Simulation summary

Mn-Fe-Ni compound MnFeNi2 (P4/mmm) / SevenNet-0 (machine-learned potential) / shear modulus (Hill average) 37.31 GPa / Young's modulus (Hill average) 99.82 GPa / elastic constant C11 161.6 GPa / elastic constant C12 32.51 GPa / elastic constant C13 117.0 GPa / elastic constant C33 186.6 GPa
tantalum molybdenum nitride Ta2MoN3 (R32) / MACE-MPA-0 (machine-learned potential) / shear modulus (Hill average) 143.2 GPa / Young's modulus (Hill average) 382.9 GPa / highest zone-centre vibration of the computed cell 484.4 cm⁻¹ / energy of mixing from MoN and TaN in the P-6m2 structure 17.85 meV/atom / Poisson's ratio (Hill average) 0.337 / longitudinal speed of sound in a polycrystal 6.680 km/s
yttrium scandium nitride YSc5N6 (C2/m) / PET-MAD-S 1.6 (machine-learned potential) / shear modulus (Hill average) 154.7 GPa / Young's modulus (Hill average) 362.1 GPa / Poisson's ratio (Hill average) 0.170 / longitudinal speed of sound in a polycrystal 9.148 km/s / transverse speed of sound in a polycrystal 5.768 km/s / elastic Debye temperature 829.3 K
ordered Zr0.5Ti0.5Si (Pmc2_1) / PET-OMat-S (machine-learned potential) / shear modulus (Hill average) 87.77 GPa / Young's modulus (Hill average) 217.9 GPa
ordered Hf0.5Zr0.5N (P-6m2) / MACE-MPA-0 (machine-learned potential) / shear modulus (Hill average) 150.2 GPa / Young's modulus (Hill average) 375.1 GPa / elastic constant C11 462.8 GPa / elastic constant C12 139.0 GPa / elastic constant C13 131.9 GPa / elastic constant C33 507.4 GPa
ordered Al0.8In0.2As0.6Sb0.4 (Cm) / PET-MAD-S 1.6 (machine-learned potential) / shear modulus (Hill average) 31.29 GPa / Young's modulus (Hill average) 79.43 GPa / highest zone-centre vibration of the computed cell 349.1 cm⁻¹ / energy of mixing from In5As3Sb2 and Al5As3Sb2 in the Cm structure 10.23 meV/atom / Poisson's ratio (Hill average) 0.269 / Vickers hardness (empirical estimate) 4.725 GPa
CoPd3Ni2 (C2/m) / PET-OMat-S (machine-learned potential) / shear modulus (Hill average) 72.56 GPa / Young's modulus (Hill average) 190.2 GPa / Poisson's ratio (Hill average) 0.311 / longitudinal speed of sound in a polycrystal 5.061 km/s / transverse speed of sound in a polycrystal 2.651 km/s / elastic Debye temperature 372.8 K
ordered Ge2.5Si0.5N4 (I-4) / PBEsol / shear modulus (Hill average) 106.6 GPa / Young's modulus (Hill average) 272.4 GPa / elastic constant C11 281.9 GPa / elastic constant C12 164.7 GPa
Al3In3P3SbAs2 (Pm) / PBE / shear modulus (Hill average) 32.18 GPa / Young's modulus (Hill average) 81.58 GPa / highest zone-centre vibration of the computed cell 397.0 cm⁻¹ / energy of mixing from InAlPAs and InAlPSb in the Pmm2 structure 5.885 meV/atom / Poisson's ratio (Hill average) 0.268 / Vickers hardness (empirical estimate) 4.859 GPa
ordered InP0.5Sb0.5 (Pmn2_1) / PET-OMat-S+D3(BJ) (machine-learned potential) / shear modulus (Hill average) 25.51 GPa / Young's modulus (Hill average) 65.37 GPa / highest zone-centre vibration of the computed cell 306.3 cm⁻¹ / Poisson's ratio (Hill average) 0.281 / Vickers hardness (empirical estimate) 3.852 GPa / longitudinal speed of sound in a polycrystal 3.976 km/s
c-Si / LDA / shear modulus (Hill average) 65.30 GPa / Young's modulus (Hill average) 159.9 GPa / elastic constant C11 163.2 GPa / elastic constant C12 63.46 GPa / elastic constant C44 78.21 GPa / Poisson's ratio (Hill average) 0.224 [experiment: shear modulus 64.5 GPa, Young's modulus 163 GPa (single crystal, listed for {111} crack plane), C11 165.8 GPa (single crystal, 300 K), C12 63.9 GPa (cubic, single crystal, 298 K), C44 80 GPa (single crystal, 300 K), Poisson's ratio 0.28 (298 K)]
NbBi2Y4SbO14 (C2/m) / SevenNet-l3i5+D3(BJ) (machine-learned potential) / shear modulus (Hill average) 73.83 GPa / Young's modulus (Hill average) 190.4 GPa / highest zone-centre vibration of the computed cell 882.2 cm⁻¹